When Hg4Se3Te [Pmm2] is calculated with Stillinger-Weber (force field), the atomic volume is 29.5 Å³ per atom.
When In2GaAl2Sb5 [R3m] is calculated with HSEsol, the calculated VBM–CBM gap is 0.60 eV.
When Li2RhAl [F-43m] is calculated with GGA-PBE, the calculated VBM–CBM gap is 0.00 eV.
We ran MACE-MPA-0 (machine-learned potential) on ZrOS [P213] and found that its atomic volume is 15.6 Å³ per atom. In experiments on it, the volume is 15.40 Å³/atom (diffraction).